Computed values

| formula | symmetry | case | lab value | method | result |
|---|---|---|---|---|---|
| PtCdPb | Imma, #74 | - | - | LDA | unit-cell parameter a 5.615 Å; unit-cell parameter b 6.225 Å; c lattice constant 7.110 Å; crystallographic density Dx 13.76 g/cm^3; mean nearest-neighbour distance 2.785 Å |
| ordered In₀.₅Ga₀.₃₇₅Al₀.₁₂₅N | Pm, #6 | ε_biax = -1% in the (001) plane | - | PBE | unit-cell parameter a 7.927 Å; unit-cell parameter b 3.336 Å; c lattice constant 8.165 Å; crystallographic density Dx 6.222 g/cm^3; mean nearest-neighbour distance 2.012 Å; shortest center-to-vertex distance in the Al coordination polyhedron 1.896 Å |
| ordered Sn₀.₂Si₀.₈C | R3m, #160 | ε_biax = -0.5% in the (0001) plane | - | PBE | unit-cell parameter a 3.177 Å; c lattice constant 39.48 Å; crystallographic density Dx 4.202 g/cm^3; mean nearest-neighbour distance 1.910 Å; shortest center-to-vertex distance in the Si coordination polyhedron 1.849 Å; maximum distance from Si to its first-shell neighbors 1.938 Å |
| CaHI (calcium hydride iodide) | P6₃/mmc, #194 | - | CaHI (PbFCl type, P4/nmm): density = 3.76 g/cm³ | PBE | unit-cell parameter a 4.050 Å; c lattice constant 9.572 Å; crystallographic density Dx 4.102 g/cm^3; mean nearest-neighbour distance 2.674 Å |
| ordered LuIn₁.₅Ga₁.₅ | Pmm2, #25 | - | - | PBE | unit-cell parameter a 4.386 Å; unit-cell parameter b 6.236 Å; c lattice constant 6.328 Å; crystallographic density Dx 8.669 g/cm^3; mean nearest-neighbour distance 3.027 Å |
| SrCo₂As₄ | Fddd, #70 | - | - | PBE | unit-cell parameter a 5.677 Å; unit-cell parameter b 9.700 Å; c lattice constant 21.01 Å |
| Fe₂PtPdNi₄ | Pmmm, #47 | - | - | PBEsol | unit-cell parameter a 3.612 Å; unit-cell parameter b 3.628 Å; c lattice constant 7.249 Å; crystallographic density Dx 11.33 g/cm^3; mean nearest-neighbour distance 2.557 Å |
| Ti2PtPdSi4 | Pm | -2% uniaxial strain along [010] | - | r2SCAN | unit-cell parameter a 4.747 Å; unit-cell parameter b 3.692 Å; c lattice constant 6.724 Å; crystallographic density Dx 7.181 g/cm^3; mean nearest-neighbour distance 2.442 Å; shortest center-to-vertex distance in the Ti coordination polyhedron 2.445 Å |
| KLaMnO₃ | C2/m, #12 | - | - | PBE+U | unit-cell parameter a 13.91 Å; unit-cell parameter b 4.041 Å; c lattice constant 7.388 Å; ∠(a, c) of the conventional cell 104.2 degrees |
| BaFe₂S₄ | P6₃22, #182 | - | - | PBEsol | unit-cell parameter a 6.011 Å; c lattice constant 10.99 Å; crystallographic density Dx 3.643 g/cm^3; mean nearest-neighbour distance 2.323 Å; shortest center-to-vertex distance in the Ba coordination polyhedron 3.313 Å; maximum distance from Ba to its first-shell neighbors 3.471 Å |
| LiInSeTe | I2₁2₁2₁, #24 | ε_biax = +1.5% in the (001) plane | - | PBE | unit-cell parameter a 6.280 Å; unit-cell parameter b 6.474 Å; c lattice constant 12.09 Å; crystallographic density Dx 4.438 g/cm^3; mean nearest-neighbour distance 2.671 Å; shortest center-to-vertex distance in the Li coordination polyhedron 2.618 Å |
| orthorhombic caustic soda | - | ε_biax = +4.5% in the (001) plane | NaOH (alpha, orthorhombic, Cmcm): a = 3.404 Å (300 K, Cmcm setting, synchrotron powder X-ray diffraction, on the paper's own axes); unstrained NaOH (Cmcm): density = 2.03 g/cm³ | r2SCAN | unit-cell parameter a 3.521 Å; unit-cell parameter b 11.45 Å; c lattice constant 3.319 Å; crystallographic density Dx 1.986 g/cm^3; mean nearest-neighbour distance 1.406 Å; maximum distance from Na to its first-shell neighbors 3.034 Å |
| TiSiC₂ | P6₃mc, #186 | -0.8% uniaxial strain parallel to [0001] | - | PBEsol | unit-cell parameter a 3.233 Å; c lattice constant 10.21 Å; crystallographic density Dx 3.593 g/cm^3; mean nearest-neighbour distance 1.913 Å; shortest center-to-vertex distance in the C coordination polyhedron 1.875 Å; maximum distance from C to its first-shell neighbors 2.101 Å |
| ordered Cs₀.₅K₀.₅MnF₄ | P4/n, #85 | - | - | PBE+U | unit-cell parameter a 7.989 Å; c lattice constant 6.153 Å |
| Li₃Ag₃PAs | P3m1, #156 | -0.5% uniaxial strain parallel to [0001] | - | PBEsol | unit-cell parameter a 4.390 Å; c lattice constant 7.777 Å; crystallographic density Dx 5.761 g/cm^3; mean nearest-neighbour distance 2.559 Å; shortest center-to-vertex distance in the Ag coordination polyhedron 2.537 Å; maximum distance from Ag to its first-shell neighbors 2.947 Å |
| β-Zr₂N₂S | - | at 4.5 gigapascals | Zr2N2S (P63/mmc) at ambient pressure: a = 3.602, c = 12.817 Å (powder, diffraction) | PBEsol | unit-cell parameter a 3.567 Å; c lattice constant 12.58 Å; crystallographic density Dx 5.809 g/cm^3; mean nearest-neighbour distance 2.237 Å; shortest center-to-vertex distance in the S coordination polyhedron 2.764 Å; maximum distance from S to its first-shell neighbors 3.074 Å |